First-principles data

| formula | space group | case | theory | remark | result | expt. |
|---|---|---|---|---|---|---|
| O$_6$PbSr$_2$Zr | Fm-3m | - | DFT (PBEsol) | doubtful | hole eff. mass (directional harmonic avg.) 1.244 m₀ | - |
| CN$_5$Zr$_6$ | P-3m1 | sulfur-for-nitrogen substitution (site 2 of 3), S doping level: 20% | DFT-LDA | - | density of electronic states g(E) within roughly 0.4 eV on either side of the Fermi level 0.363 states/eV per atom | - |
| L12 Ni3Fe | Pm-3m | neutral Fe vacancy, 32-atom cell, Fe-rich | PET-OMat-S (machine-learned potential) | - | formation energy 1.68 eV | - |
| (11-20) As$_2$NaSn$_2$ surface | R-3m | d$_{slab}$ = 6.1 Å | CHGNet 0.3.0 (machine-learned potential) | - | surface energy per unit area 0.22 J/m^2 | - |
| KRb2Bi | F-43m | - | DFT (PBE) | doubtful: the gap is so narrow that the bands may be inverted | hole eff. mass (directional harmonic avg.) 0.800 m₀ | - |
| (110) rock-salt lithium iodide surface | - | d$_{slab}$ = 4.2 Å | RPBE | - | ionization potential 5.99 eV | LiI (Fm-3m): ionisation energy 7.3 eV (photoemission threshold) |
| α-cristobalite SiO2 | P41212 | - | MACE-MPA-0 (machine-learned potential) | - | volume 15.5 Å³/atom | volume 14.40 Å³/atom (338 K, diffraction) |
| zirconium titanate | I-4m2 | neutral zirconium vacancy, +1.6% biaxial strain in the (001) plane, 30-atom supercell | DFT (PBE) | doubtful | maximum site-projected spin moment 1.010 μB | - |
| (010) AsCo$_2$P surface | Pmn2$_1$ | d$_{slab}$ = 5.2 Å | DFT (PBEsol) | - | average nearest-neighbor distance ⟨d$_{NN}$⟩ 2.246 Å; height difference between the highest and lowest nuclei in the film 4.610 Å; shortest nearest-neighbor distance 2.193 Å | - |
| WMoS4 | P-3m1 | - | PBE0 | - | theoretical widest DOS gap near the Fermi level E$_F$ 1.925 eV; theoretical E$_{gap}$ (HOMO-LUMO) 1.925 eV | WMoS4 (alloy, P63/mmc): band gap 1.4 eV (photoluminescence at ambient conditions) |
| GeS$_4$Sn | P2/m | - | r²SCAN+D3(BJ) | doubtful: it includes the strain energy of another functional's geometry | E$_f$ -0.45 eV/atom | - |
| MgZnO2 | C2/m | (010) surface, 7.5 Å film | DFT (PBEsol) | - | theoretical band gap E$_g$ 0.85 eV | Mg0.5Zn0.5O (alloy): band gap 4.5 eV (film) |
| HfZr2AlC4 | Pmmm | - | DFT-LDA | doubtful: it includes the strain energy of another functional's geometry | E$_f$ -0.47 eV/atom | - |
| Li$_2$Sc$_2$Se$_3$Te | R3m | - | PET-OMat-S+D3(BJ) (machine-learned potential) | - | ω$_{max}$(Γ) of the simulation cell 370.3 1/cm | - |
| MoNbSe$_4$ | Pmmn | atomically thin sheet, 1 monolayer | PBE+D3(BJ) | - | density of electronic states g(E) within roughly 0.2 eV on either side of the Fermi level 0.686 states/eV per atom | - |
| CdMnZnTe3 | Imm2 | (010) surface, 4.4 Å film | DFT-LDA | - | E$_{vac}$ − E$_{CBM}$ 4.34 eV | - |